Computed values

At the HSE06 level, the lead cadmium tin selenide Pb2Cd2SnSe5 in C2/m shows an average volume per atom of 26 Å³ per atom. At the r²SCAN level, intermetallic Li2PtAl in F-43m shows an average volume per atom of 14 Å³ per atom. In the lab, it shows a volume of 13.47 Å³/atom (diffraction). At the SevenNet-0 (machine-learned potential) level, the yttrium gallium chloride YGaCl6 in Fm-3m shows an average volume per atom of 32 Å³ per atom. According to PBEsol, HgCr2O4 in I41/amd has an average volume per atom of 11 Å³ per atom. Measurements on HgCr2O4 (Fd-3m) find a volume of 11.53 Å³/atom (293 K, diffraction).